Br2S3V4 (P-3m1) | r2SCAN+rVV10 | largest atomic moment 2.40 μB | magnetisation 0.00 T | lead of parallel spins over the best other order -195 meV per magnetic atom
BiCuF6 (P2_1/c) | DFT (r2SCAN) | largest atomic moment 1.17 μB | magnetisation 0.00 T | lead of parallel spins over the best other order -48.8 meV per magnetic atom
Cr2O8PaW (P2) | DFT (r2SCAN) | largest atomic moment 2.39 μB | magnetisation 0.00 T | lead of parallel spins over the best other order -10 meV per magnetic atom
Ni2Si2Ti (I4/mmm) | r2SCAN+rVV10 (remark: the magnetic order is undecided) | largest atomic moment 0.13 μB | magnetisation 0.07 T | size of the spin polarisation at Fermi level 15 % | lead of parallel spins over the best other order 1 meV per magnetic atom
EuGaO3 (Pnma) | DFT (r2SCAN) | largest atomic moment 5.98 μB | magnetisation 1.24 T | lead of parallel spins over the best other order 4 meV per magnetic atom
GdFeO3-type BiMnO3 | r2SCAN+U | largest atomic moment 3.41 μB | magnetisation 0.77 T | lead of parallel spins over the best other order 22.3 meV per magnetic atom; vs measured: BiMnO3 (monoclinic distorted perovskite, C2/c): saturation moment per atom = 0.784 μB (magnetization); BiMnO3 (monoclinic perovskite, C2): ordered moment = 3.2 μB (for Mn, 20 K, neutron powder diffraction)
Cl6CoNiTl2 (Pmma) | r2SCAN+U | largest atomic moment 2.64 μB | magnetisation 0.00 T | lead of parallel spins over the best other order -99 meV per magnetic atom
Cu2FeGeTe4 (I-42m) | DFT (r2SCAN) | largest atomic moment 3.27 μB | magnetisation 0.00 T | size of the spin polarisation at Fermi level 0.0 % | lead of parallel spins over the best other order -19 meV per magnetic atom
GeMnN2 (Pna2_1) | r2SCAN+rVV10 | largest atomic moment 3.84 μB | magnetisation 0.00 T | lead of parallel spins over the best other order -236 meV per magnetic atom; vs measured: ordered moment = 3.5 μB (for Mn, 298 K)
CrI6K2Li (C2/m) | r2SCAN+rVV10 (remark: the magnetic order is undecided) | largest atomic moment 3.16 μB | magnetisation 0.10 T | size of the spin polarisation at Fermi level 47 % | lead of parallel spins over the best other order 0.2 meV per magnetic atom
Li5Mn6N6 (C2/m) | DFT (r2SCAN) | largest atomic moment 3.01 μB | magnetisation 0.00 T | size of the spin polarisation at Fermi level 0.0 %
Na2O6RuSb (C2/m) | DFT (r2SCAN) | largest atomic moment 1.57 μB | magnetisation 0.00 T | lead of parallel spins over the best other order -3 meV per magnetic atom
IrK2MnO6 (Fm-3m) | DFT (r2SCAN) | largest atomic moment 2.51 μB | magnetisation 0.05 T | size of the spin polarisation at Fermi level 53 % | lead of parallel spins over the best other order 19 meV per magnetic atom
CsF6Ni (R-3) | r2SCAN+U | largest atomic moment 0.15 μB | magnetisation 0.09 T | size of the spin polarisation at Fermi level 100 % | lead of parallel spins over the best other order 24 meV per magnetic atom
Ba2Ni2O5 (Amm2) | r2SCAN+U | largest atomic moment 0.72 μB | magnetisation 0.00 T | lead of parallel spins over the best other order -46 meV per magnetic atom
O6PdSr2W (Fm-3m) | DFT (r2SCAN) | largest atomic moment 1.25 μB | magnetisation 0.00 T | lead of parallel spins over the best other order -110.2 meV per magnetic atom
CsMnFeSe3 (C2221) | DFT (r2SCAN) | largest atomic moment 3.81 μB | magnetisation 0.00 T | lead of parallel spins over the best other order -486 meV per magnetic atom
MnN2Sn (Pna2_1) | DFT (r2SCAN) | largest atomic moment 3.87 μB | magnetisation 0.00 T | lead of parallel spins over the best other order -154 meV per magnetic atom
CuSO4·H2O (C2/c) | r2SCAN+rVV10 (remark: the magnetic order is undecided) | largest atomic moment 0.72 μB | magnetisation 0.00 T | lead of parallel spins over the best other order 0.0 meV per magnetic atom
MnNiRhSn (F-43m) | DFT (r2SCAN) | largest atomic moment 3.96 μB | magnetisation 0.99 T | size of the spin polarisation at Fermi level 55 % | lead of parallel spins over the best other order 38 meV per magnetic atom; vs measured: MnNiRhSn (L2_1 Heusler, Fm-3m): saturation moment per atom = 1.01 μB
NiO6Sr2Te (P-1) | DFT (r2SCAN) | largest atomic moment 1.65 μB | magnetisation 0.00 T | lead of parallel spins over the best other order -32 meV per magnetic atom
BrClNi (R3m) | DFT-PBE | largest atomic moment 1.44 μB | magnetisation 0.00 T | lead of parallel spins over the best other order -1 meV per magnetic atom
FeS6V3 (P6_322) | DFT (r2SCAN) | largest atomic moment 3.17 μB | magnetisation 0.00 T | size of the spin polarisation at Fermi level 0.0 % | lead of parallel spins over the best other order -42 meV per magnetic atom
Cl6CuNaRb2 (Fm-3m) | hybrid DFT (HSE06) | largest atomic moment 0.87 μB | magnetisation 0.00 T | lead of parallel spins over the best other order -15 meV per magnetic atom